{"compound": "Pb4SSe3", "space_group": "Imm2", "method": "HSE06", "computed largest eigenvalue gap in the neighborhood of the Fermi level [eV]": 0.641, "computed energy separation between the highest filled and lowest empty states [eV]": 0.641}
{"compound": "Sc8C2N3", "space_group": "C2/m, no. 12", "system": "phosphorus substituting for carbon (P(C)), site fraction 1/4", "method": "HSE06", "average DOS within approximately ±0.4 eV of the Fermi level [states/eV per atom]": 0.329}
{"compound": "TiNb3C3(11-20) slab", "space_group": "R3m, no. 160", "system": "7.7-Å-thick slab", "method": "TM", "remark": "doubtful: it includes the strain energy of another functional's geometry", "surface energy γ [J m⁻²]": 3.52}
{"compound": "MgY4Zn2Al", "space_group": "R-3m, no. 166", "method": "HSE06", "computed bandgap energy [eV]": 0.00}
{"compound": "CsMnBr3(10-10) slab", "space_group": "P63/mmc, no. 194", "system": "13.1-Å-thick slab", "method": "PBEsol", "remark": "not the ground state", "ionization potential (IP) [eV]": 4.39}
{"compound": "PtAgCu8Al2", "space_group": "P1", "system": "Li substituting for Ag, 1 in 4", "method": "PBEsol", "energy of substitution [eV]": -0.50}
{"compound": "Y2ScN3", "space_group": "P-3m1", "system": "(11-20) surface, 8.4 Å film", "method": "HSE06", "surface energy γ [J m⁻²]": 2.51}
{"compound": "IrIn3", "space_group": "Pnma", "system": "(100) surface, 7.5 Å film", "method": "r²SCAN", "computed bandgap energy [eV]": 0.00, "measured": "bulk IrIn3 (P42/mnm): band gap 0 eV (metallic, no gap)"}